O6OsRa2Y in Fm-3m, No. 225, Se-on-O substitution (SeO), 1/18 substitution
functional: PBEsol
remark: not the ground state
substitution energy: 4.66 eV

(0 1 0) Cu2O5Y2 surface in C2/m, No. 12, 7.8 Å thick film
functional: r2SCAN+rVV10+SOC
electron affinity: 4.28 eV

(0 1 0) C6Hf5Sc surface in C2/m, No. 12, 4.9 Å thick film
functional: r2SCAN+SOC
density of states within about 0.2 eV of the Fermi level: 0.448 states/eV per atom

(1 0 1) PdRh4Ta5 surface in P4/mmm, No. 123, 5.6 Å thick film
functional: PBEsol
work function: 4.33 eV

C7Hf5Ti2 in P-1, No. 2
functional: HISS
density of states within about 0.4 eV of the Fermi level: 0.088 states/eV per atom

(0 1 0) ordered Mg0.75Zn0.25O surface in Cm, No. 8, 8.2 Å thick film
functional: HISS
ionization energy: 7.15 eV

orthorhombic germanium monoselenide, Si-on-Ge substitution (SiGe), 1/16 substitution
functional: PBEsol
calculated widest gap near the Fermi level: 0.778 eV
calculated gap between filled and empty levels: 0.778 eV
measured: undoped GeSe (Pnma): band gap = 1.13 eV (single crystal, room-temperature absorption)

TiSi4TaC6 in P3m1
functional: r2SCAN
density of states within about 0.4 eV of the Fermi level: 0.168 states/eV per atom

barium tin oxide in P4/mmm, No. 123, -3% biaxial strain in the (001) plane
functional: HSE06@PBE
calculated widest gap near the Fermi level: 3.186 eV
calculated gap between filled and empty levels: 3.186 eV
measured: unstrained BaSnO3 (cubic perovskite, Pm-3m): band gap = 3.17 eV (single crystal, 5 K, optical absorption)

I2SSb2Se in Pm, No. 6
functional: HSE06+D3(BJ)
calculated widest gap near the Fermi level: 1.406 eV
calculated gap between filled and empty levels: 1.406 eV

AgBr6Cs2Pb in I4/m, No. 87
functional: r2SCAN
formation energy: -1.41 eV/atom

LuO4S3Y3 in Amm2, No. 38
functional: r2SCAN
mean distance from Lu to its 4 nearest neighbours: 2.190 Å